DFT results

- Fe6ScGe6 [#191], in the ferromagnetic phase: PBE electronic DOS in a window of about ±0.4 eV centered on the Fermi energy 0.792 states/eV per atom, spin polarisation near the Fermi level -21.64 %, maximum local spin moment 1.893 μ_B; vs lab value: Fe6ScGe6 (P6/mmm): ordered moment 1.52 μB (for Fe, 2 K, powder neutron diffraction)
- Sn6GePb9 [#160]: r2SCAN+rVV10 electronic DOS in a window of about ±0.4 eV centered on the Fermi energy 0.244 states/eV per atom
- In9Co2K [#191], +1.5% (10-10) biaxial strain: r2SCAN electronic DOS in a window of about ±0.4 eV centered on the Fermi energy 0.333 states/eV per atom, energy relative to the unstrained structure 3.196 meV atom⁻¹, direction-averaged in-plane stress σip (positive for tension) 1.442 GPa
- Sn2CoAu [#156]: SCAN electronic DOS in a window of about ±0.4 eV centered on the Fermi energy 0.614 states/eV per atom
- CoAg3Cu2Sn6 [P-3m1]: PBEsol electronic DOS in a window of about ±0.4 eV centered on the Fermi energy 0.457 states/eV per atom
- theta-Al2Cu [I4/mcm]: TPSS electronic DOS in a window of about ±0.4 eV centered on the Fermi energy 0.341 states/eV per atom
- Fe3O4 [Fd-3m], +0.8% biaxial strain in the (110) plane: PBEsol (remark: not the ground state) electronic DOS in a window of about ±0.4 eV centered on the Fermi energy 0.875 states/eV per atom, spin polarisation near the Fermi level -92.62 %, maximum local spin moment 3.365 μ_B, energy relative to the unstrained structure 0.740 meV atom⁻¹, direction-averaged in-plane stress σip (positive for tension) 1.736 GPa; vs lab value: unstrained Fe3O4 (Fd-3m): ordered moment 3.6 μB (single crystal, for Fe, 298 K, B (octahedral) site, possibly 1.2% Ti, room temperature uncertain)
- Ni2CoMn [#47], uniaxial strain ε = -4.5% along [001]: WC electronic DOS in a window of about ±0.4 eV centered on the Fermi energy 1.311 states/eV per atom, maximum local spin moment 2.802 μ_B